Simulation summary

| compound | symmetry | case | measured | functional | result |
|---|---|---|---|---|---|
| zinc-blende cadmium(II) telluride | F-43m | biaxially strained by +2.4% in the (001) plane | unstrained CdTe (F-43m): volume 34.01 Å³/atom (diffraction) | PET-OMAD-S (machine-learned potential) | cell volume per atom 34.7 Å³/atom |
| 1T-stannic sulfide | - | biaxially strained by -1% in the (0001) plane | - | PET-MAD-S 1.6+D3(BJ) (machine-learned potential) | strain energy per atom 2.428 meV/atom; mean in-plane stress σ∥ (positive = tensile) -1.726 GPa |
| cubic V3Ge | Pm-3n | with the lattice vectors of V3Sn | - | DFT (PBEsol) | ⟨dNN⟩ 2.522 angstrom; mean Ge-site bond distance (CN = 12) 2.739 angstrom |
| tetragonal TiVC2 | P4/mmm | - | - | DFT (PBEsol) | electrical resistivity at 300 K 28.1 μΩ-cm |
| tetragonal BePd2 | I4/mmm | - | - | PET-OMAD-S (machine-learned potential) | G_VRH 71.11 GPa; Hill Young's modulus EH 188.9 GPa; C11 322.0 GPa; C12 102.4 GPa; C13 135.4 GPa; C33 263.1 GPa |
| cassiterite (tin(IV) oxide) | - | biaxially strained by +1.5% in the (001) plane | unstrained SnO2 (P42/mnm): volume 11.92 Å³/atom (diffraction) | AM05 | cell volume per atom 12.9 Å³/atom |
| graphite (C) | P63/mmc | +1.5% biaxial strain in the (0001) plane | unstrained C (P63/mmc): volume 8.82 Å³/atom (diffraction) | GFN1-xTB (tight binding) | cell volume per atom 8.8 Å³/atom |
| trigonal carborundum | P3m1 | - | SiC (6H, P63mc): thermal conductivity 4.9 W/(cm K) (300 K), thermal conductivity 273 W/(m K) (single crystal, along c, 300 K, semi-insulating); SiC (α, P63mc): thermal conductivity 490 W/(m K) (in the basal plane) | DFT (PBEsol) | softest optical mode frequency at q = 0 (negative if unstable) 163.2 1/cm; average κL at room temperature 402.5 W/(m·K); in-plane (⊥ c) lattice thermal conductivity at room temperature 434.9 W/(m·K); c-axis phonon thermal conductivity κph at room temperature 337.9 W/(m·K); orientation-averaged phonon thermal conductivity at room temperature for isotopically pure material 454.8 W/(m·K) |